Simulation summary

formula	space group	case	theory	result	measured
RuWO4	I41md, #109	-	r2SCAN	lattice parameter a 6.763 Å; lattice parameter c 5.731 Å; mass per unit volume 8.843 g/cm³; ⟨d_NN⟩ 1.927 Å	-
BaNiCu2	R3m, #160	-	r2SCAN	lattice parameter a 4.196 Å; lattice parameter c 16.14 Å; mass per unit volume 6.539 g/cm³; ⟨d_NN⟩ 2.557 Å	-
Cs2SnZn2Te4	C2/m, #12	-	HSE06	lattice parameter a 17.10 Å; b 4.545 Å; lattice parameter c 8.976 Å; mass per unit volume 5.165 g/cm³; ⟨d_NN⟩ 2.980 Å; cell angle beta (conventional cell) 109.0 °	-
titanium disulfide (TiS2)	P63mc, #186	-	r2SCAN+D3(BJ)	lattice parameter a 3.404 Å; lattice parameter c 11.61 Å; mass per unit volume 3.192 g/cm³; ⟨d_NN⟩ 2.415 Å	TiS2 (P-3m1): density 3.22 g/cm³ (approximate)
CaTi2Ir2	I4/mmm, #139	-	PBEsol	lattice parameter a 4.195 Å; lattice parameter c 10.79 Å; mass per unit volume 9.100 g/cm³; ⟨d_NN⟩ 2.666 Å	-
CaAg2	Imma, #74	-3% biaxial strain in the (010) plane	r2SCAN	lattice parameter a 4.538 Å; b 7.490 Å; lattice parameter c 7.870 Å; mass per unit volume 6.352 g/cm³; ⟨d_NN⟩ 2.831 Å; minimum first-shell coordination distance d_min of Ag 2.668 Å	CaAg2 (Imma): a = 4.68, b = 7.26, c = 8.14 Å (diffraction, on the paper's own axes)
ordered MgS0.5Te0.5	I-42d, #122	at 2 GPa	r2SCAN	lattice parameter a 5.989 Å; lattice parameter c 11.84 Å; mass per unit volume 3.258 g/cm³; ⟨d_NN⟩ 2.516 Å; minimum first-shell coordination distance d_min of Te 2.745 Å; largest Te–ligand distance in the first coordination shell 2.745 Å	-
Pb4SnS4Se	R-3m, #166	-2% biaxial strain in the (0001) plane	r2SCAN	lattice parameter a 4.146 Å; lattice parameter c 52.88 Å; mass per unit volume 7.307 g/cm³; ⟨d_NN⟩ 2.958 Å; minimum first-shell coordination distance d_min of Se 3.046 Å; largest Se–ligand distance in the first coordination shell 3.046 Å	-